Calculated properties

HfGe2SiO8 [C2/m, No. 12] | r²SCAN | atomic volume: 9.6 A^3/atom
CdGaS2Cl [P2/m, No. 10] | LDA | atomic volume: 21.8 A^3/atom
RbSrLaTeO6 [F-43m, No. 216], (111) in-plane biaxial strain of +0.8% | PET-OMAD-S (machine-learned potential) (remark: doubtful: the cells may differ in a second way, such as a distortion that only some of them made, so their differences needn't come from the stated change) | atomic volume: 16.2 A^3/atom
T′-La2PdO4 [I4/mmm, No. 139] | MACE-MPA-0 (machine-learned potential) | atomic volume: 14.9 A^3/atom; vs expt.: volume = 14.82 Å³/atom (diffraction)
TaVO5 [Pm, No. 6] | PBEsol | atomic volume: 12.3 A^3/atom; vs expt.: TaVO5 (Pnma): volume = 16.19 Å³/atom (diffraction)
CO2 phase V | r²SCAN+D3(BJ)-ATM | atomic volume: 7.5 A^3/atom; vs expt.: CO2 (Pa-3): volume = 14.82 Å³/atom (150 K, diffraction)
Sn4S3Se [R-3m] | PET-OMAD-S (machine-learned potential) | atomic volume: 24.3 A^3/atom
AuAlS2 [P4/mmm, No. 123], (010) in-plane biaxial strain of -0.5% | rev-vdW-DF2 | atomic volume: 17.4 A^3/atom
SnSb2O6 [R3], R3 order with 45% unlike pairs | PBEsol | atomic volume: 15.3 A^3/atom
orthorhombic ZnGeN2 [Pna2_1, No. 33] | PBEsol | atomic volume: 11.3 A^3/atom; vs expt.: volume = 11.40 Å³/atom (diffraction)
Cu, under 1.5 GPa | ADP (force field) | atomic volume: 11.7 A^3/atom; vs expt.: Cu (Fm-3m) at ambient pressure: volume = 11.58 Å³/atom (diffraction)
Na2GeO3 [Cmc2_1, No. 36] | PET-MAD-S 1.6+D3(BJ) (machine-learned potential) | atomic volume: 13.5 A^3/atom; vs expt.: volume = 13.78 Å³/atom (diffraction)
Zn4GeSi3P8 [P-4] | LDA | atomic volume: 18.6 A^3/atom
ordered In0.2Ga0.8P0.4Sb0.6 [R3m, No. 160], (0001) in-plane biaxial strain of -0.75% | PBEsol | atomic volume: 25.9 A^3/atom
ordered Cd0.25Zn0.75Te [Amm2, No. 38] | Stillinger-Weber (force field) | atomic volume: 29.7 A^3/atom
CuPbAlAs2 [Pmmm, No. 47] | LDA | atomic volume: 24.7 A^3/atom
SrHfCu10 [P6/mmm, No. 191], (10-10) in-plane biaxial strain of -1.5% | SevenNet-l3i5 (machine-learned potential) | atomic volume: 14.6 A^3/atom
Zr3GeO8 [I-42m, No. 121] | PBEsol | atomic volume: 10.9 A^3/atom; vs expt.: volume = 10.91 Å³/atom (diffraction)
Hg2ZnTe3 [C2, No. 5], (001) in-plane biaxial strain of +2% | PBE | atomic volume: 32.7 A^3/atom
rutile TiO2 [P4_2/mnm, No. 136], +3% [001] uniaxial strain | Buckingham (force field) | atomic volume: 10.3 A^3/atom; vs expt.: unstrained TiO2 (P42/mnm): volume = 10.41 Å³/atom (diffraction)
K4AgAuBi2 [C2/m, No. 12], (100) in-plane biaxial strain of -1% | PBE+D3(BJ) | atomic volume: 33.8 A^3/atom
Al2NP [P3m1, No. 156], (11-20) in-plane biaxial strain of +1% | PBE | atomic volume: 15.4 A^3/atom
Y2ScAlO6 [P-6m2, No. 187], (0001) in-plane biaxial strain of +0.5% | PBEsol | atomic volume: 12.6 A^3/atom
RhCo [P-6m2], +1.5% biaxial strain in the (11-20) plane | PBE | atomic volume: 13.2 A^3/atom
WS3 [Cmcm, No. 63] | r²SCAN | atomic volume: 37.7 A^3/atom
ordered In0.5Al0.5Sb [P-4m2, No. 115], (001) in-plane biaxial strain of -0.75% | MACE-MPA-0 (machine-learned potential) | atomic volume: 32.6 A^3/atom
BiFeTa2O8 [Cm, No. 8], -1% [010] uniaxial strain | PET-OMat-S (machine-learned potential) | atomic volume: 13.0 A^3/atom
CaNb2O6 [Fm-3m] | PBE | atomic volume: 13.7 A^3/atom; vs expt.: CaNb2O6 (Pbcn): volume = 12.41 Å³/atom (diffraction)
Hf2Zr2N3 [R3m, No. 160] | PBE | atomic volume: 13.7 A^3/atom
Ho2Fe4Co13 [R3m, No. 160] | PBE | atomic volume: 12.8 A^3/atom
ScLaBiFeO6 [R3], +0.75% uniaxial strain along [0001] | SevenNet-l3i5 (machine-learned potential) (remark: not the ground state) | atomic volume: 13.3 A^3/atom
TiMo3N4 [P2/m, No. 10], (100) in-plane biaxial strain of -2.4% | PBEsol | atomic volume: 9.4 A^3/atom